Crystal & Symmetry & Case & Method & Result & measured \\
\hline
FeMn$_{4}$Ta$_{5}$ & P4/mmm & - & DFT (LDA) & DOS within ~0.2 eV of E$_{F}$ 0.459 states/eV per atom; electron spin polarization in an energy window around E$_{F}$ 24.55 %; max. atomic spin moment m$_{s}$ 0.577 μ_B & - \\
CoGe$_{2}$Ni$_{7}$Si$_{2}$ & Pm & - & PET-OMat-S (machine-learned potential) & lowest zone-center optical phonon frequency (negative if imaginary) 95.76 cm⁻¹ & - \\
CoNb$_{2}$O$_{6}$ & P4$_{2}$/mnm & - & DFT-HSE06 & mean atomic volume 11.4 Å3/atom & CoNb2O6 (Pbcn): volume 11.32 Å³/atom (diffraction) \\
V5Tl & Cmmm & - & DFT-HSE06 & DOS within ~0.2 eV of E$_{F}$ 0.475 states/eV per atom; Voigt–Reuss–Hill shear modulus 84.85 GPa; aggregate Young's modulus Y (VRH) 219.6 GPa; Poisson's ratio (Voigt–Reuss–Hill average) 0.294; longitudinal sound velocity v$_{l}$ (polycrystalline) 5.750 km s⁻¹; polycrystalline shear wave velocity 3.107 km s⁻¹ & - \\
Al$_{2}$Ir$_{3}$Mn & P$\bar{3}$m1 & at 20 GPa & DFT (LDA) & mean atomic volume 12.3 Å3/atom & - \\
AlBr$_{12}$In$_{3}$ & C2 & (100) in-plane biaxial strain of +1.6% & HSE06+D3 & a 13.18 Å; b 11.78 Å; c-axis length 6.792 Å; calculated density 4.259 g cm⁻³; mean NN distance 2.615 Å; minimum distance from In to its nearest neighbors 2.684 Å & - \\
Co5Ru2 & C2/m & - & DFT-r2SCAN & DOS within ~0.2 eV of E$_{F}$ 0.983 states/eV per atom; electron spin polarization in an energy window around E$_{F}$ -18.41 %; max. atomic spin moment m$_{s}$ 1.832 μ_B & - \\
Cr2Ge4SeTe5 & C2/m & - & DFT-PBEsol & E$_{form}$ -0.04 eV/atom & - \\